Computed values

Ba$_4$Pt$_2$ZnCuSb$_4$ (Imm2) was studied in r2SCAN+SOC (remark: doubtful: it includes the strain energy of another functional's geometry), where its enthalpy of formation equals -0.99 eV/atom. Ge$_2$TeS$_2$ (Cc) was studied in DD-RSH-CAM, where its calculated energy band gap equals 1.89 eV. Within DFT-HSE06, Ag$_2$CdSiSe$_2$Te$_2$ (C2) is found to have a calculated E$_g$^dir of 1.281 eV. CuPd$_2$ (I4/mmm) was studied in revTPSS, where its density of states N(E) averaged over approximately E$_F$ ± 0.2 eV equals 1.240 states/eV per atom and its avg. Fermi velocity v$_F$ equals 3.071 10⁵ m/s. Within DFT-HSE06, MgNi$_2$Ga (P4/mmm) (lattice fixed to that of MgPt$_2$Ga) is found to have a total magnetic moment per atom of 0.14 Bohr magnetons per atom. SrCaS$_2$ (R$\bar{3}$m) was studied in MACE-MPA-0 (machine-learned potential) (remark: without LO-TO splitting), where its maximum zone-center phonon frequency (no LO-TO splitting) equals 242 1/cm. Within TASK, FeB-type hafnium monosilicide (+1% equibiaxial strain in (100)) is found to have a calculated energy band gap of 0.00 eV. LuSbI$_6$ (C2) ((001) in-plane biaxial strain of +2%, no out-of-plane cell relaxation) was studied in rVV10, where its energy relative to the unstrained structure equals 3.567 meV atom⁻¹ and its average of the two in-plane principal stresses (tension taken as positive) equals 0.646 GPa. Experimentally, CrN (cubic, Fm-3m) has a density of 6.141 g/cm³ (X-ray density). chromium nitride (I4/mmm) was studied in DFT-PBEsol, where its unit-cell parameter a equals 2.883 Å, its cell length c equals 4.057 Å, its crystallographic density D$_x$ equals 6.500 g/cm^3 and its average nearest-neighbor distance equals 2.029 Å. V$_4$CN$_3$ (P2/m) (lattice fixed to that of Nb$_4$CN$_3$) was studied in DFT (LDA), where its density of states N(E) averaged over approximately E$_F$ ± 0.2 eV equals 0.779 states/eV per atom. Within SCAN+rVV10, lithium aluminum selenide (P$\bar{3}$m1) is found to have an enthalpy of formation of -1.18 eV/atom. MgGeO3 (R32) was studied in DFT-PBEsol (remark: doubtful), where its hole conductivity effective mass (directional harmonic mean) equals 2.489 mₑ. Measurements on MnB2 (P6/mmm) find a = 3.006, c = 3.037 Å (powder X-ray diffraction) and a density of 5.3 g/cm³. AlB2-type manganese diboride was studied in DFT-r2SCAN, where its unit-cell parameter a equals 3.005 Å, its cell length c equals 3.020 Å, its crystallographic density D$_x$ equals 5.381 g/cm^3 and its average nearest-neighbor distance equals 1.923 Å. Ti$_6$Se$_5$O (P$\bar{6}$2m) was studied in DFT-r2SCAN, where its density of states N(E) averaged over approximately E$_F$ ± 0.4 eV equals 0.289 states/eV per atom and its Γ-point frequency of the computational cell's topmost phonon branch equals 354.1 1/cm. Within TPSS, VTaMoRu (P4mm) is found to have a density of states N(E) averaged over approximately E$_F$ ± 0.2 eV of 0.430 states/eV per atom and an avg. Fermi velocity v$_F$ of 3.807 10⁵ m/s. CsSr$_2$O$_6$I (R3) was studied in DFT-r2SCAN (remark: doubtful), where its hole conductivity effective mass (directional harmonic mean) equals 4.942 mₑ. Hg$_3$SSe$_2$ (P3m1) (-2.4% strain along [11$\bar{2}$0], no Poisson relaxation) was studied in SCAN, where its calculated energy band gap equals 0.00 eV. Within DFT-r2SCAN, CsCdSb (P4/nmm) (on the lattice of CsCdAs) is found to have an average nearest-neighbor distance of 3.143 Å and a ⟨d$_{NN}$⟩ (Sb site, 4-fold coordination) of 2.902 Å. Within DFT-r2SCAN, PtNi3 (R-3m) (+3% shear strain between [1-100] and [0001]) (remark: without LO-TO splitting) is found to have a maximum zone-center phonon frequency (no LO-TO splitting) of 267 1/cm. Hg4ZnSeTe4 (R3m) was studied in vdW-DF-cx, where its enthalpy of formation equals -0.12 eV/atom. Within r2SCAN+SOC, CuAl$_3$ (C2/c) is found to have a volume per atom of 14.7 Å3/atom. GeSb$_4$Se$_7$ (P$\bar{3}$m1) was studied in DFT (LDA), where its volume per atom equals 24.5 Å3/atom. Within MACE-MPA-0 (machine-learned potential), Ta2W3V4 (P-3m1) is found to have a volume per atom of 15.4 Å3/atom. Hf$_4$AlP (I422) was studied in DFT-PBEsol, where its C$_{33}$ equals 266.2 GPa, its C$_{44}$ equals 107.9 GPa, its ħω_p (directional average) equals 2.899 eV, its ab-plane unscreened plasma frequency equals 2.573 eV, its unscreened plasma frequency along c equals 3.461 eV and its directionally averaged resistivity–mean free path product equals 23.95 10⁻¹⁶ Ω m². Na$_3$Ag$_3$As$_2$ (R$\bar{3}$m) was studied in DFT-HSE06, where its crystallographic density D$_x$ equals 4.729 g/cm^3, its average nearest-neighbor distance equals 2.780 Å, its unit-cell parameter a equals 5.684 Å, its cell length c equals 20.42 Å and its As–neighbour distance averaged over the 3 closest atoms equals 2.560 Å. Within DFT-HSE06, SiW (P4/nmm) is found to have a calculated energy band gap of 0.00 eV. aluminum antimonate (P2$_1$) was studied in DFT-r2SCAN, where its calculated energy band gap equals 3.67 eV. Within DFT-HSE06, InAl$_3$P$_3$Sb (P3m1) (lattice fixed to that of InAl$_3$P$_3$As) is found to have a calculated E$_g$^dir of 1.125 eV. Within DFT-PBEsol, HfSn$_2$O$_6$ (Cm) is found to have a volume per atom of 13.1 Å3/atom. TaVAl (Imma) was studied in PBEsol+DMFT, where its calculated energy band gap equals 0.00 eV. Within AM05, LiAgGa$_2$S$_4$ (I$\bar{4}$) is found to have an electron effective mass of 0.23 mₑ. Within DFT-HSE06, Al$_2$Ga$_2$P$_3$As (Fmm2) is found to have a calculated energy band gap of 2.08 eV.